Si5C3Ge2 [I-4m2], under biaxial strain of +1.6% in the (001) plane, other dimensions fixed | SCAN | mean density of states in a window of roughly ±0.2 eV centred on E_F 0.190 states/eV per atom
ordered NiGe0.25Si0.75 [R3], (0001)-plane biaxial strain: +1.2% | rVV10 | mean density of states in a window of roughly ±0.2 eV centred on E_F 0.358 states/eV per atom
face-centered cubic elemental silver | PBE+D2 | mean density of states in a window of roughly ±0.2 eV centred on E_F 0.270 states/eV per atom | average v_F 14.04 10⁵ m/s
SnSiTe [P4/nmm], (001)-plane biaxial strain: +2.4% | rVV10 | mean density of states in a window of roughly ±0.2 eV centred on E_F 0.498 states/eV per atom | average in-plane stress (σ_xx + σ_yy)/2 (tensile > 0) 2.061 GPa
WLi [Pmma] | LDA | mean density of states in a window of roughly ±0.2 eV centred on E_F 0.819 states/eV per atom | average v_F 4.011 10⁵ m/s
ZrN (zirconium mononitride) [P63/mmc] | r²SCAN+rVV10 | mean density of states in a window of roughly ±0.2 eV centred on E_F 0.265 states/eV per atom
ordered Pt2Ge0.5Si0.5 [P-6m2] | PBE | mean density of states in a window of roughly ±0.2 eV centred on E_F 0.447 states/eV per atom
WTe2 (tungsten telluride), ultrathin sheet | PBE | mean density of states in a window of roughly ±0.2 eV centred on E_F 0.157 states/eV per atom
alpha-tungsten carbide | BLYP | mean density of states in a window of roughly ±0.2 eV centred on E_F 0.160 states/eV per atom | average v_F 5.081 10⁵ m/s | ħω_p (directional average) 3.182 eV | in-plane Drude plasma frequency 3.257 eV | bare c-axis plasma frequency ω_p,c 3.027 eV | direction-averaged ρλ 25.49 10⁻¹⁶ Ω m²
cubic perovskite neodymium aluminate [Pm-3m] | r²SCAN+rVV10 (remark: not the ground state) | mean density of states in a window of roughly ±0.2 eV centred on E_F 1.419 states/eV per atom | spin polarisation of the electronic states near the Fermi level 100 % | highest spin magnetic moment among all atomic sites 2.711 μ_B
full-Heusler Ru2MnSn | LDA (remark: not the ground state) | mean density of states in a window of roughly ±0.2 eV centred on E_F 0.718 states/eV per atom | average v_F 2.771 10⁵ m/s | spin polarisation of the electronic states near the Fermi level 91.31 % | highest spin magnetic moment among all atomic sites 2.876 μ_B; vs measured: ordered moment 3.4 μB (for Mn, 15 K, neutron powder diffraction)
MnPdNiIn [F-43m] | revPBE | mean density of states in a window of roughly ±0.2 eV centred on E_F 0.564 states/eV per atom | average v_F 5.766 10⁵ m/s | spin polarisation of the electronic states near the Fermi level -28.60 % | highest spin magnetic moment among all atomic sites 3.739 μ_B
AgMgAuSn [F-43m], on the lattice of LiMgAuSn | revPBE | mean density of states in a window of roughly ±0.2 eV centred on E_F 0.315 states/eV per atom | average v_F 8.800 10⁵ m/s
NbW2S5Se, ultrathin sheet, +3% uniaxial strain along the shortest lattice vector | rev-vdW-DF2 | mean density of states in a window of roughly ±0.2 eV centred on E_F 0.316 states/eV per atom | strain energy E_s 10.02 meV/atom | σ_2D (uniaxial, tensile positive) 3.392 N/m
CoPtPdNi [Cmmm] | WC | mean density of states in a window of roughly ±0.2 eV centred on E_F 1.226 states/eV per atom | spin polarisation of the electronic states near the Fermi level -62.89 % | highest spin magnetic moment among all atomic sites 1.926 μ_B
CoPd [R-3m], uniaxial ε_[0001] = +2.25%, ε_⊥ = 0 | revTPSS | mean density of states in a window of roughly ±0.2 eV centred on E_F 1.156 states/eV per atom | average v_F 3.507 10⁵ m/s | spin polarisation of the electronic states near the Fermi level -73.37 % | highest spin magnetic moment among all atomic sites 1.979 μ_B; vs measured: unstrained CoPd (phase not stated): ordered moment 2 μB (for Co, neutron diffraction)